{"formula": "InAlB2P4", "sg": "P3m1", "case": "-3% biaxial strain in the (0001) plane", "xc": "GGA-PBEsol", "volume [Å³/atom]": 15.9}
{"formula": "Y4Pd2ZnGa", "sg": "R-3m, #166", "xc": "r²SCAN", "volume [Å³/atom]": 22.1}
{"formula": "Rb2PbTe2", "sg": "Ibam, #72", "xc": "GGA-PBEsol", "volume [Å³/atom]": 45.5}
{"formula": "C2ZnN2Te2", "sg": "C2/m, #12", "case": "under 0.5 GPa pressure", "xc": "r2SCAN+rVV10", "volume [Å³/atom]": 21.8}
{"formula": "Co3CuNi4", "sg": "P2/m, #10", "xc": "PET-OMat-S (machine-learned potential)", "volume [Å³/atom]": 10.9}
{"formula": "Zn4N2Se", "sg": "Cmcm, #63", "xc": "PET-OMat-S (machine-learned potential)", "volume [Å³/atom]": 13.5}
{"formula": "thiourea (CH4N2S)", "sg": "Pnma", "case": "at 1.5 GPa", "xc": "r2SCAN+D3(BJ)", "volume [Å³/atom]": 9.5, "measured": "CH4N2S (Pnma) at ambient pressure: volume 11.27 Å³/atom (diffraction)"}
{"formula": "AgPbBi2Te4", "sg": "P2/m, #10", "case": "under 2 GPa pressure", "xc": "r²SCAN", "volume [Å³/atom]": 30.7}
{"formula": "PbCd2S3", "sg": "P3m1, #156", "xc": "MACE-MPA-0 (machine-learned potential)", "volume [Å³/atom]": 29.1}
{"formula": "Pb3ZnSe2Te2", "sg": "Pmm2, #25", "xc": "r²SCAN", "remark": "doubtful: two programs disagree under PBEsol", "volume [Å³/atom]": 31.2}
{"formula": "CaB2O4", "sg": "I4/m, #87", "xc": "r²SCAN", "volume [Å³/atom]": 9.8, "measured": "CaB2O4 (Pccn): volume 10.35 Å³/atom (diffraction)"}
{"formula": "Ge2H2Cl4", "sg": "P2_1/c, #14", "xc": "MACE-MPA-0+D3(BJ) (machine-learned potential)", "remark": "doubtful: it relaxed to a cell whose proportions differ from the given one's by over 8%", "volume [Å³/atom]": 23.3}